Calculated properties

Calculations on rhombohedral TiP2S6 in R3 with HSE06+D3 yield an average volume per atom of 22.6 Å^3/atom. As measured, TiP2S6 (Fdd2) has a volume of 24.13 Å³/atom (diffraction).
Calculations on chalcopyrite CuBS2 (+1% (110) biaxial strain) with evGW0@r2SCAN yield a computed direct gap E_g,dir of 2.545 eV. In the lab, unstrained CuBS2 (I-42d) shows a band gap of 3.61 eV (powder, UV-Vis diffuse reflectance).
Calculations on tetragonal Ag2CuSbSe4 in I-4 with PET-MAD-S 1.6 (machine-learned potential) yield an elastic stiffness constant C44 of 16.04 GPa, a polycrystalline Poisson's ratio ν (Hill average) of 0.391, a polycrystalline longitudinal sound velocity of 3.426 km/s, a transverse acoustic velocity v_T in polycrystalline form of 1.449 km/s and a Debye temperature Θ_D from the average sound velocity of 165.0 K.
With DFT (PBEsol), we obtain for TaTi2Al4 in I4/mmm an average volume per atom of 16.0 Å^3/atom.